## Pb2SeSrTe2 in Immm, #71
DFT-r2SCAN results
volume: 34.0 Å3/atom

## YScAl2 in P4/mmm
DFT-PBEsol results
volume: 20.7 Å3/atom

## TiNi4 in I4/m
optB88-vdW results
volume: 11.6 Å3/atom

## ordered BaTeSe0.5S1.5 in Amm2, #38
PET-MAD-S 1.6 (machine-learned potential) results
volume: 29.4 Å3/atom

## AgAl3Ga4 in C2/m, #12
DFT-r2SCAN results
volume: 17.5 Å3/atom

## boron subphosphide in R-3m, #166
MACE-MPA-0 (machine-learned potential) results
volume: 9.0 Å3/atom

## ordered Cd0.2Hg0.4Zn0.4S in R3m, #160
Stillinger-Weber (force field) results
volume: 22.8 Å3/atom

## MnPt4Co3Ni in Imm2
SevenNet-0 (machine-learned potential) results
volume: 13.4 Å3/atom

## EuZnSbF in P4/nmm
DFT-PBEsol results
volume: 20.3 Å3/atom

## Pd6Ge2S in P-62m
DFT-PBEsol results
volume: 14.5 Å3/atom

## Ba3Ge2Zn4 in C2/m, #12
DFT-r2SCAN results
volume: 27.9 Å3/atom

## Ag2Zn2Sn in P4/mbm
DFT-PBEsol results
volume: 17.7 Å3/atom

## KNaO2Zn in C2/c, #15
MACE-MPA-0 (machine-learned potential) results
volume: 15.8 Å3/atom
measured: KNaO2Zn (P21/c): volume = 15.13 Å³/atom (diffraction)

## ordered InP0.25As0.5Sb0.25 in I-42m, #121
SevenNet-l3i5 (machine-learned potential) results
volume: 30.3 Å3/atom

## MgSnF6 in P4/mmm
GAM results
volume: 16.8 Å3/atom

## CdS2Sn2Te in Cmcm, #63
DFT (LDA) results
volume: 24.7 Å3/atom

## K2LiHgF6 in Fm-3m
DFT-r2SCAN results
volume: 14.4 Å3/atom

## Ir2RuW3 in P4/mmm, #123
r2SCAN+SOC results
volume: 14.8 Å3/atom

## lead sulphide in P6_3/mmc, #194
DFT-r2SCAN results
volume: 27.0 Å3/atom
measured: PbS (Fm-3m): volume = 25.91 Å³/atom (150 K, diffraction)

## Fr2H4Ni in I4/mmm, #139
PET-MAD-S 1.6 (machine-learned potential) results
volume: 25.4 Å3/atom

## AgAu3Ga2Ti2 in P4mm, #99
DFT-HSE06 results
volume: 17.0 Å3/atom

## ordered MnNi5Al0.5Ga1.5 in Amm2, #38
DFT-PBEsol results
volume: 11.3 Å3/atom

## BaNi2SbSn in P4/nmm, #129
DFT-r2SCAN results
volume: 21.9 Å3/atom

## AgCu2 in I4/mmm, #139
vdW-DF-C09 results
volume: 13.2 Å3/atom

## CdZnSn2Sb4 in Ama2
DFT-r2SCAN results
volume: 33.4 Å3/atom

## 1T-niobium disulphide
r2SCAN+D3(BJ) results
volume: 19.3 Å3/atom

## ordered Hf0.25Zr0.25Ti0.5S2 in C2/m, #12
HSE06+D3 results
volume: 21.2 Å3/atom

## ordered Ga0.5Al0.5N in Pna2_1, #33
PET-OMAD-S (machine-learned potential) results
volume: 10.9 Å3/atom

## AgMgSn in I4/mmm, #139
DFT-PBEsol results
volume: 21.2 Å3/atom

## As2BiGa4P in P-42m, #111
DFT-r2SCAN results
volume: 24.1 Å3/atom

## Fe2O3Pr2Se2 in I4/mmm, #139
SevenNet-0 (machine-learned potential) results
volume: 17.8 Å3/atom

## potassium hexafluoroarsenate(V) in C2/m, #12
PET-MAD-S 1.6 (machine-learned potential) results
volume: 14.8 Å3/atom
measured: KAsF6 (R-3): volume = 14.17 Å³/atom (291 K, diffraction)